DFT results

Compound & Space group & System & Functional & Result & measured \\
\hline
orthorhombic YIrGe2 & Cmcm, No. 63 & under 9 GPa pressure & r2SCAN & lattice constant a 4.020 Å; lattice constant b 16.77 Å; lattice constant c 4.304 Å; density 9.759 g/cm³; mean distance to the nearest neighbour 2.548 Å; shortest distance from Y to its first shell of neighbours 3.075 Å & - \\
tetragonal LiZnBN2 & I-4m2, No. 119 & - & PBEsol & volume 11.9 Å³ per atom & - \\
tetragonal IrWO4 & I41md, No. 109 & uniaxially strained by +1.6% along [100], zero transverse strain & vdW-DF-cx & calculated band gap 0.00 eV & - \\
monoclinic Zn2SnGeAs4 & C2, No. 5 & - & PET-OMat-S (machine-learned potential) & volume 24.9 Å³ per atom & - \\
tetragonal TiMoN & I41md, No. 109 & uniaxially strained by -1% along [110] & r2SCAN & volume 12.0 Å³ per atom & - \\
rhombohedral Ru3Te4 & R-3m, No. 166 & - & OFR2 & density of states within about 0.2 eV of the Fermi level 0.786 states/eV per atom & - \\
orthorhombic BaCu2Se2 & Pnma, No. 62 & - & HSE06 & calculated band gap 1.75 eV & band gap = 1.63 eV (diffuse reflectance) \\
tetragonal Al5As4Bi & I-4, No. 82 & - & GFN1-xTB (tight binding) & bulk modulus 54 GPa & - \\
Sc3Cu2Si4 & C2/m & - & MVS & density of states within about 0.2 eV of the Fermi level 0.272 states/eV per atom & - \\
CsBiSe2 & R3m & - & PET-MAD-S 1.6 (machine-learned potential) & shear modulus (Hill average) 17.35 GPa; Young's modulus (Hill average) 44.09 GPa; elastic constant C11 51.80 GPa; elastic constant C12 21.10 GPa; elastic constant C13 20.34 GPa; elastic constant C33 61.93 GPa & - \\
orthorhombic Ni3Cu2Zn3 & Immm, No. 71 & biaxial ε∥ = +3%, (001) plane & r2SCAN & density of states within about 0.2 eV of the Fermi level 0.380 states/eV per atom; energy relative to the unstrained cell 20.01 meV/atom; mean in-plane stress, positive in tension 8.542 GPa & - \\
hexagonal CaLiBi & P63/mmc, No. 194 & - & PBEsol & elastic constant C44 30.67 GPa; Poisson's ratio (Hill average) 0.183; longitudinal speed of sound in a polycrystal 3.588 km/s; transverse speed of sound in a polycrystal 2.235 km/s; elastic Debye temperature 250.1 K & - \\